Al$_{4}$MoNiRu$_{2}$ (space group #99) by PET-OMat-S (machine-learned potential) (remark: without LO-TO splitting) → highest phonon wavenumber at q = 0 (without LO–TO splitting) 349 cm⁻¹
FeSi$_{2}$ (space group #64) by HISS → atomic volume 11.8 A^3/atom; vs lab value: volume = 12.54 Å³/atom (diffraction)
Se$_{8}$VW$_{3}$ (space group #25), -1.5% (010) biaxial strain, out-of-plane dimension fixed by r2SCAN+D3(BJ) → average nearest-neighbor distance ⟨d$_{NN}$⟩ 2.499 Å, distance from selenium to the closest atom in its first coordination shell 2.460 Å, maximum distance from Se to its first-shell neighbors 2.522 Å
Mo$_{2}$Se$_{8}$TiW (space group #156), +1.2% uniaxial deformation along [11-20] by r2SCAN+D3(BJ) → average transverse strain -0.257 %
CaTl2I4 (space group C2/m) by DFT (LDA) → enthalpy of formation -1.45 eV/atom
In3Ga2P5 (space group C2) by DFT-PBEsol → direction-averaged hole mass m$_{h}$ (harmonic mean) 0.159 m_0
Al4PAs3 (space group Amm2) by r2SCAN+D4 → enthalpy of formation -0.64 eV/atom
AsAuN$_{2}$Ti$_{4}$ (space group #187) by revTPSS (remark: doubtful: it includes the strain energy of another functional's geometry) → enthalpy of formation -1.26 eV/atom
HfTi3Se8 (space group C2/m), at 2 GPa by DFT-r2SCAN → atomic volume 22.0 A^3/atom
Hf$_{2}$Ta$_{3}$W$_{3}$ (space group #71) by DFT-HSE06 → density of states within about 0.2 eV of the Fermi energy 0.681 states/eV per atom
Co$_{3}$GeNi$_{2}$ (space group #164) by DFT-PBEsol → net spin moment 0.65 μ_B/atom
ordered Mg$_{0.5}$Zn$_{0.5}$Se (space group #187), +3% uniaxial deformation along [0001] by DFT (LDA) → atomic volume 23.2 A^3/atom
C2H2N2S (space group Pnma) by rVV10 → atomic volume 13.9 A^3/atom
GeMn$_{3}$ (space group #221) by TM → net spin moment 1.32 μ_B/atom; vs lab value: GeMn3 (D0_22, I4/mmm): saturation moment per atom = 0.23 μB (298 K, composition Mn3.4Ge)
Co$_{3}$RhZr$_{4}$ (space group #123) by MACE-MPA-0 (machine-learned potential) → modulus of rigidity (Hill average) 31.11 GPa, modulus of elasticity (Hill average) 86.53 GPa, C$_{11}$ 178.9 GPa, C$_{12}$ 106.0 GPa, C$_{13}$ 111.3 GPa, C$_{33}$ 172.9 GPa
YRu4Pb6 (space group I-42m) by DFT-r2SCAN → density of states within about 0.4 eV of the Fermi energy 0.671 states/eV per atom
antiperovskite Ca$_{3}$OSn (space group #221) by MACE-MPA-0 (machine-learned potential) → atomic volume 23.1 A^3/atom; vs lab value: volume = 22.59 Å³/atom (diffraction)
Si$_{2}$Zr (space group #63), ε = +2.25% along [100], all other strain components zero by DFT-PBEsol (remark: doubtful: the k-mesh, or the interpolation on it, may be too coarse) → density of states within about 0.2 eV of the Fermi energy 0.257 states/eV per atom
AsCHf$_{2}$ (space group #194), (0001)-plane biaxial strain: +1% by PET-MAD-S 1.6 (machine-learned potential) → atomic volume 16.0 A^3/atom
Ba$_{7}$Bi$_{3}$N$_{2}$ (space group #139) by SevenNet-l3i5 (machine-learned potential) → frequency of the lowest Γ-point optical mode (negative values denote imaginary frequencies) -114.2 cm⁻¹
CGaLaScY (space group #47), (001)-plane biaxial strain: +0.8% by DFT-PBEsol → atomic volume 22.3 A^3/atom
CuO$_{4}$Pt (space group #109) by DFT-r2SCAN (remark: doubtful) → atomic volume 10.3 A^3/atom
AlNi$_{5}$Se$_{2}$ (space group #139) by vdW-DF-cx (remark: doubtful: it includes the strain energy of another functional's geometry) → enthalpy of formation -0.35 eV/atom
KLiTeBr4Cl2 (space group C2) by DFT-PBEsol → calculated lowest direct band-gap energy E$_{dir}$ 2.603 eV